Calculated properties

| Formula | Space group | Case | Functional | Result | observed |
|---|---|---|---|---|---|
| rhombohedral Ga₅PAsSb₃ | R3m, No. 160 | under uniaxial strain of +1.5% in the [112̄0] direction | PET-OMat-S (machine-learned potential) | lowest Γ-point phonon frequency excluding acoustic modes (imaginary reported as negative) 34.16 cm^-1 | - |
| tetragonal cadmium germanium diphosphide | P4̄m2, No. 115 | - | r²SCAN | mean atomic volume 22.5 Å³/atom | CdGeP2 (I-42d): volume 22.15 Å³/atom (diffraction) |
| monoclinic As₂Te₅ | C2/m, No. 12 | - | HSE06+D3(BJ) | near-Fermi-level density of states (DOS, window half-width ≈ 0.2 eV) 0.038 states/eV per atom | - |
| tetragonal LiBaAgVSe₄ | I4̄, No. 82 | - | PBEsol | transverse wave speed cT in a polycrystalline solid 1.599 km/s; θD from the mean sound velocity 183.1 K | - |